Calculated properties

rhombohedral LaMnO3 by DFT-r2SCAN (remark: doubtful: it includes the strain energy of another functional's geometry) → formation energy -3.01 eV per atom [experiment: LaMnO3 (Pnma): formation enthalpy = -1425 kJ/mol (298.15 K, experimental standard enthalpy)]
Sc5GaN6 [P4/mmm] by DFT-r2SCAN → volume 11.2 Å³ per atom
cubic BaTiO3 [Pm-3m], -1.2% uniaxial strain along [110] by HSE03 → calculated smallest direct gap 2.993 eV [experiment: unstrained BaTiO3 (Pm-3m): band gap = 3.41 eV (thermal gap from high-temperature equilibrium conductivity (above 600 C), conductivity minimum vs PO2)]
Cr3CN2 [P-3m1] by PW91 → calculated band gap 0.00 eV
ZrO2 [P42/nmc], +2% biaxial strain in the (110) plane, other dimensions held by rigid-ion Morse (force field) (remark: doubtful) → energy relative to the unstrained cell 20.50 meV/atom, mean in-plane stress, positive in tension 14.23 GPa
PbGe3Si2N8 [Pm] by DFT-PBE → calculated smallest direct gap 1.201 eV
CaCd2P2 [P-3m1], at a pressure of 6 GPa by DFT-PBEsol (remark: doubtful) → mean electron effective mass 0.18 electron masses
Hf2ZrTi2S10, 2D form by revPBE → hole mass (harmonic mean over directions) 0.214 m_e
MnZnTe2 [P-3m1] by DFT-HSE06 (remark: not the ground state) → calculated band gap 0.00 eV [experiment: MnZnTe2 (alloy, F-43m): optical gap = 2.0 eV (UV-vis-NIR absorption edge)]
cubic ScPb2TaO6 [Fm-3m] by DFT-r2SCAN → density 9.048 g/cm³, mean distance to the nearest neighbour 2.174 Å, lattice constant a 8.146 Å, shortest distance from Pb to another atom 2.880 Å [experiment: a = 8.136 Å (powder X-ray diffraction)]
PbTiCl3I3, sheet, -0.8% biaxial strain in its plane by HSEsol → electron affinity 4.79 eV
HfPtSi [Pnma], -1% isotropic strain within the (001) plane by PET-OMAD-S (machine-learned potential) → volume 15.6 Å³ per atom [experiment: unstrained HfPtSi (Pnma): volume = 15.91 Å³/atom (diffraction)]
InAl2N3 [P3m1], -1% strain applied along the [1-100] axis by DFT-PBEsol → mean transverse strain 0.271 %
TiSeTe [P-3m1], +2% biaxial strain in the (0001) plane by PBE+D3(BJ) → density of states within about 0.2 eV of the Fermi level 0.461 states/eV per atom, energy relative to the unstrained cell 5.508 meV/atom, mean in-plane stress, positive in tension 2.021 GPa
HfPtP2Cl2 [P2/m] by MACE-MPA-0 (machine-learned potential) → volume 20.3 Å³ per atom
NbW3Se8 [Imm2], under +4.5% shear between [001] and [010] by PBE+D3(BJ) → energy relative to the unstrained cell 2.481 meV/atom, shear stress 0.787 GPa
α-Ga2O3 [R-3c], -1% uniaxial strain along [0001] by PET-OMAD-S (machine-learned potential) → energy relative to the unstrained cell 0.761 meV/atom, uniaxial stress, positive in tension -2.562 GPa
InTe, 2D form by HSEsol → electron affinity 3.61 eV
Sn3Ge3Si4 [Imm2] by DFT-PBE → volume 25.7 Å³ per atom
BiCu3S3 [R-3], +0.8% isotropic strain within the (0001) plane by DFT-r2SCAN → calculated smallest direct gap 0.891 eV [experiment: BiCu3S3 (P212121): smallest direct gap = 1.18 eV (film, 80 K, optical absorption onset)]
Fe2RhCo [Cmcm], -1.5% isotropic strain within the (001) plane by DFT-PBE → volume 12.3 Å³ per atom
GaSe, 2D form by PW91 (remark: doubtful) → hole mass (harmonic mean over directions) 2.898 m_e
YScAl2P4 [R-3m] by PET-OMAD-S (machine-learned potential) → elastic constant C44 55.53 GPa
Al2PAs [P3m1], -1% strain applied along the [0001] axis by DFT-PBEsol → lowest optical phonon at the zone centre (negative if imaginary) 80.28 cm⁻¹, mean electronic relative permittivity 8.943
CuAu-I ordered InGaAs2 [P-4m2] by DFT (LDA) → volume 24.7 Å³ per atom
MgCdS2 [P3m1] by DFT-HSE06 → calculated band gap 3.22 eV
ScCoGe [Pnma] by DFT-PBE → formation energy -0.72 eV per atom
GeSi2 [C2/m], -3% isotropic strain within the (001) plane by Tersoff (force field) → energy relative to the unstrained cell 25.12 meV/atom, mean in-plane stress, positive in tension -6.632 GPa
Sr4V2CO9 [Imm2] by DFT-r2SCAN → net magnetic moment 0.25 μB per atom
Sr3Hf2TiO9 [P-3m1] by SevenNet-0 (machine-learned potential) → lowest optical phonon at the zone centre (negative if imaginary) -96.13 cm⁻¹
SrAl2Ge2 [P-3m1] by PW91 → density of states within about 0.2 eV of the Fermi level 0.112 states/eV per atom
CoAl2 [Cmmm] by MACE-MPA-0 (machine-learned potential) → volume 12.9 Å³ per atom